Simulation summary

We ran TASK on vanadium(IV) oxide(R) and found that its D(E) averaged from about 0.4 eV below to about 0.4 eV above E_F is 0.476 states/eV per atom, its spin polarization around the Fermi energy is 100 % and its largest atomic spin magnetic moment is 1.236 μB.

When Na2SrSeS in P3m1 (1 + 1 superlattice) is calculated with DFT (r2SCAN) (remark: doubtful), the m_h* (harmonic average over directions) is 0.933 m_e.

We ran DFT (r2SCAN) on FeAlAg2Cl6I2 in P1 (superlattice period 1 + 1) and found that its mean interatomic distance between aluminum and its 3 nearest neighbouring atoms is 2.149 Å.

When lithium metathioborate (LiBS2) in I-42d is calculated with DFT (LDA), the average volume per atom is 14.1 Å³ per atom.

We ran DFT-PBEsol on Sr2SbBr in R-3m and found that its E_form is -1.51 eV per atom.

We ran PET-OMat-S (machine-learned potential) on Fe2Mn2NbTa in Imm2 (superlattice period 1 + 1) and found that its bulk modulus is 183 GPa.

We ran DFT-PBEsol on Cu2AlB2 in Cmmm and found that its D(E) averaged from about 0.4 eV below to about 0.4 eV above E_F is 0.299 states/eV per atom.

When L21 Ru2VSi is calculated with MS2 (remark: not the ground state; doubtful: it includes the strain energy of another functional's geometry), the E_form is -0.60 eV per atom.

When PtNiPd2Si2 in Pmm2 (superlattice period 3 + 3) is calculated with DFT-PBEsol, the average volume per atom is 13.6 Å³ per atom.

We ran DFT-PBEsol on Bi4Sn4RbCs3 in Cm and found that its E_form is -0.29 eV per atom.

When InTi3Zr3Hf in P3m1 (superlattice period 2 + 2) is calculated with DFT-PBEsol, the E_form is -0.04 eV per atom.

We ran r2SCAN+D3(BJ) on SnTeSe in P3m1 (3 + 3 superlattice) and found that its D(E) averaged from about 0.4 eV below to about 0.4 eV above E_F is 0.243 states/eV per atom.

We ran TPSS on Ti6ZnSn in P4/mmm (1 + 1 superlattice) and found that its D(E) averaged from about 0.4 eV below to about 0.4 eV above E_F is 1.290 states/eV per atom.

When ZrCuSiAs-type ZnLaAsO in P4/nmm is calculated with DFT (r2SCAN), the lattice parameter along the a axis is 4.089 Å, the c-axis length is 9.109 Å, the theoretical density is 6.439 g/cm3, the average distance from each atom to its closest neighbor is 2.469 Å and the mean interatomic distance between lanthanum and its 4 nearest neighbouring atoms is 2.379 Å. Experimentally, it has a = 4.096, c = 9.07 Å (single crystal, single-crystal X-ray diffraction).

We ran r2SCAN-L on Fe2Ni5Pd5 in Pmmm (1 + 1 superlattice) and found that its magnetization M is 0.94 μB/atom.

We ran DFT-PBEsol on Al3Ta2 in C2/m and found that its average volume per atom is 16.3 Å³ per atom.

We ran r2SCAN-L on Ni2Ga2Al in P-3m1 (remark: doubtful: it includes the strain energy of another functional's geometry) and found that its E_form is -0.49 eV per atom.

We ran BEEF-vdW on La2MnRh2 in Immm (remark: doubtful: it includes the strain energy of another functional's geometry) and found that its E_form is -0.54 eV per atom.

We ran DFT (r2SCAN) on In3AgLa in I4mm and found that its average volume per atom is 25.6 Å³ per atom.

When Sc6BC in P2/c (superlattice period 2 + 2) is calculated with PET-OMat-S (machine-learned potential), the average volume per atom is 20.6 Å³ per atom.

When Ag2YLa in Fm-3m is calculated with DFT-PBEsol, the E_form is -0.27 eV per atom.

When Al2TeSSe in Cc is calculated with hybrid DFT (HSE06), the computed VBM–CBM gap is 3.34 eV.

We ran G0W0+BSE on TiZrGe2O8 in P2/c (superlattice period 2 + 2) and found that its exciton binding energy (lowest direct state) is 0.843 eV and its refractive index at 589 nm including excitonic effects is 2.245.

When Y2La2GePTe2 in Cmmm (superlattice period 1 + 1) is calculated with DFT (r2SCAN), the theoretical density is 5.727 g/cm3, the average distance from each atom to its closest neighbor is 3.042 Å, the lattice parameter along the a axis is 8.798 Å, the b-axis lattice constant is 12.22 Å, the c-axis length is 4.394 Å and the mean interatomic distance between lanthanum and its 6 nearest neighbouring atoms is 3.091 Å.